Calculated properties

1. tantalum nitride Ta5N6 (P6_3/mcm): r2SCAN, at 300 K with vibrations phonon-corrected volume V at 300 K from the r2SCAN meta-GGA 11.12 Å³/atom; vs lab value: volume 10.92 Å³/atom (diffraction)
2. Fe3GaSn2 intermetallic (P6/mmm): r2SCAN, at 300 K with vibrations phonon-corrected volume V at 300 K from the r2SCAN meta-GGA 17.36 Å³/atom
3. Mg6Cu16Si7 (Fm-3m): r2SCAN, at 300 K with vibrations phonon-corrected volume V at 300 K from the r2SCAN meta-GGA 13.62 Å³/atom; vs lab value: volume 13.63 Å³/atom (diffraction)
4. iron titanium telluride FeTiTe (F-43m): r2SCAN, at 300 K with vibrations phonon-corrected volume V at 300 K from the r2SCAN meta-GGA 16.78 Å³/atom
5. sodium platinum sulfide Na2PtS2 (Cmc2_1): r2SCAN+rVV10, at 300 K with vibrations phonon-corrected volume V at 300 K from the r2SCAN meta-GGA 20.04 Å³/atom
6. manganese iron silicide Mn3Fe2Si3 (P6_3/mcm): r2SCAN, at 300 K with vibrations phonon-corrected volume V at 300 K from the r2SCAN meta-GGA 12.33 Å³/atom
7. Lu2Si2O7 (C2/m): r2SCAN, at 300 K with vibrations phonon-corrected volume V at 300 K from the r2SCAN meta-GGA 12.61 Å³/atom; vs lab value: volume 12.51 Å³/atom (293 K, diffraction)
8. Mg2GeSiP4 (I-4): r2SCAN, at 300 K with vibrations phonon-corrected volume V at 300 K from the r2SCAN meta-GGA 21.58 Å³/atom
9. CdInAsS (R3m): r2SCAN+rVV10, at 300 K with vibrations phonon-corrected volume V at 300 K from the r2SCAN meta-GGA 26.82 Å³/atom
10. Ca2Ge3O8 (C2/m): r2SCAN, at 300 K with vibrations phonon-corrected volume V at 300 K from the r2SCAN meta-GGA 11.78 Å³/atom
11. ordered Ga0.75Al0.25N (Pm): r2SCAN, at 300 K with vibrations phonon-corrected volume V at 300 K from the r2SCAN meta-GGA 11.22 Å³/atom
12. gallium vanadium fluoride GaVF6 (R-3): r2SCAN+rVV10, at 300 K with vibrations phonon-corrected volume V at 300 K from the r2SCAN meta-GGA 11.79 Å³/atom
13. YAP (yttrium orthoaluminate): r2SCAN, at 300 K with vibrations phonon-corrected volume V at 300 K from the r2SCAN meta-GGA 10.29 Å³/atom; vs lab value: YAlO3 (P63/mmc): volume 12.34 Å³/atom (diffraction)
14. rock-salt scandium bismuthide (Fm-3m): r2SCAN+rVV10, at 300 K with vibrations phonon-corrected volume V at 300 K from the r2SCAN meta-GGA 27.08 Å³/atom
15. La2Ni4GeP3 (P4mm): r2SCAN, at 300 K with vibrations phonon-corrected volume V at 300 K from the r2SCAN meta-GGA 16.23 Å³/atom
16. SnSe3 (P21/m): r2SCAN+rVV10, at 300 K with vibrations phonon-corrected volume V at 300 K from the r2SCAN meta-GGA 27.82 Å³/atom
17. magnesium zirconium oxide MgZr2O5 (Cmcm): r2SCAN, at 300 K with vibrations phonon-corrected volume V at 300 K from the r2SCAN meta-GGA 13.61 Å³/atom
18. iron nickel phosphide Fe3NiP4 (Pm): r2SCAN, at 300 K with vibrations phonon-corrected volume V at 300 K from the r2SCAN meta-GGA 11.69 Å³/atom
19. ZrSiO4 (zirconium silicate) (I4_1/amd): r2SCAN, at 300 K with vibrations phonon-corrected volume V at 300 K from the r2SCAN meta-GGA 11.02 Å³/atom; vs lab value: volume 10.97 Å³/atom (diffraction)
20. Nd3S4 (I-43d): r2SCAN, at 300 K with vibrations phonon-corrected volume V at 300 K from the r2SCAN meta-GGA 23.09 Å³/atom; vs lab value: volume 22.13 Å³/atom (diffraction)
21. magnesium manganese arsenide MgMn2As2 (P-3m1): r2SCAN, at 300 K with vibrations phonon-corrected volume V at 300 K from the r2SCAN meta-GGA 19.76 Å³/atom
22. Pt2Sc2O7 (Fd-3m): r2SCAN, at 300 K with vibrations phonon-corrected volume V at 300 K from the r2SCAN meta-GGA 11.01 Å³/atom
23. Pr4Bi3 (I-43d): r2SCAN+rVV10, at 300 K with vibrations phonon-corrected volume V at 300 K from the r2SCAN meta-GGA 33.16 Å³/atom
24. Fe7Co intermetallic (Im-3m): r2SCAN, at 300 K with vibrations phonon-corrected volume V at 300 K from the r2SCAN meta-GGA 11.68 Å³/atom
25. ZnSb4O9 (P2/c): r2SCAN, at 300 K with vibrations phonon-corrected volume V at 300 K from the r2SCAN meta-GGA 13.35 Å³/atom
26. titanium molybdenum carbide Ti4MoC5 (R-3m): r2SCAN, at 300 K with vibrations phonon-corrected volume V at 300 K from the r2SCAN meta-GGA 10.26 Å³/atom
27. scandium indium oxide Sc3InO (Pm-3m): r2SCAN+rVV10, at 300 K with vibrations phonon-corrected volume V at 300 K from the r2SCAN meta-GGA 17.49 Å³/atom
28. Th4Bi3 intermetallic (I-43d): r2SCAN+rVV10, at 300 K with vibrations phonon-corrected volume V at 300 K from the r2SCAN meta-GGA 32.63 Å³/atom
29. face-centered cubic samarium: r2SCAN, at 300 K with vibrations phonon-corrected volume V at 300 K from the r2SCAN meta-GGA 34.05 Å³/atom; vs lab value: Sm (P63/mmc): volume 33.79 Å³/atom (diffraction)
30. lanthanum nickel phosphide LaNi2P2 (I4/mmm): r2SCAN, at 300 K with vibrations phonon-corrected volume V at 300 K from the r2SCAN meta-GGA 16.16 Å³/atom; vs lab value: volume 15.47 Å³/atom (diffraction)
31. HfGeO4 (I41/a): r2SCAN, at 300 K with vibrations phonon-corrected volume V at 300 K from the r2SCAN meta-GGA 10.42 Å³/atom; vs lab value: volume 10.34 Å³/atom (diffraction)
32. beta-CdP2 (P43212): r2SCAN, at 300 K with vibrations phonon-corrected volume V at 300 K from the r2SCAN meta-GGA 23.57 Å³/atom; vs lab value: volume 23.04 Å³/atom (diffraction)